Simulation summary

formula  symmetry  case  experiment  theory  calculated VBM–CBM gap [eV]
InPS₄  I-4  -  band gap 3.44 eV  HSE06  3.5
TaNbO2Br4I2  Cm  +0.8% uniaxial strain along [001]  -  HSE06+D3(BJ)  1.7
FeGaMn₂  P4/mmm  -  -  LDA (VWN)  0.0
NSc₄Se₃  Cmmm  -  -  HSE06  0.0
Cd2Hg2ZnTe5  R3m  -  -  GW (G0W0@r²SCAN)  0.7
Co₂HfSi₂  I4/mmm  -2% biaxial strain in the (110) plane  -  LAK  0.0
B1 PbS  -  -  band gap 0.41 eV (cubic, 298 K)  HSE06  0.9
CuNiSb₂Sr₂  P-6m2  -2.4% biaxial strain in the (0001) plane  -  LDA  0.0